## CaCdCl4 (space group C2/m)
PET-OMat-S+D3(BJ) (machine-learned potential) results
isotropic shear modulus μ (Hill approximation): 9.19 GPa
Young's modulus (Voigt–Reuss–Hill average): 23.71 GPa

## MgCdZnTe₃ (space group P3m1), +1% biaxial strain in the (0001) plane
PBE results
remark: doubtful
mean electronic dielectric constant ε_∞: 7.720
mean long-wavelength refractive index: 2.779

## hcp Co (space group P63/mmc), +2% biaxial strain in the (0001) plane
MACE-MPA-0 (machine-learned potential) results
average volume per atom: 11.2 Å3/atom
measured: unstrained Co (P63/mmc): volume 11.07 Å³/atom (diffraction)

## ErCo₆Si₆ (space group P6/mmm)
PBE results
ΔE_f: -0.57 eV atom⁻¹

## Ag₂LiScCl₆ (space group Fm3̄m)
LDA results
average electron effective mass: 0.30 mₑ

## Ga2AlN3 (space group Imm2), -1% uniaxial strain along [010]
r2SCAN results
total (electronic + ionic) dielectric constant: 9.1

## Al₆P₅As (space group P3m1)
PET-OMat-S (machine-learned potential) results
average volume per atom: 21.3 Å3/atom

## Ga₂AlSb₃ (space group P3m1)
PBE results
remark: without LO-TO splitting
maximum zone-center phonon frequency (no LO-TO splitting): 308 1/cm

## CoPdSi₂ (space group P2₁), +2.4% uniaxial strain along [100]
r2SCAN results
average volume per atom: 12.3 Å3/atom

## ordered PdGe₀.₅Si₀.₅ (space group P2₁), -2.4% biaxial strain in the (001) plane
PET-OMat-S (machine-learned potential) results
average volume per atom: 15.9 Å3/atom

## Mo₂Co (space group Fm3̄m)
WC results
density of states within about 0.2 eV of the Fermi energy: 1.295 states/eV per atom
average Fermi velocity: 3.357 10⁵ m/s

## ordered KCl₀.₈I₀.₂ (space group P4/mmm)
PET-OMAD-S (machine-learned potential) results
remark: without LO-TO splitting
maximum zone-center phonon frequency (no LO-TO splitting): 189 1/cm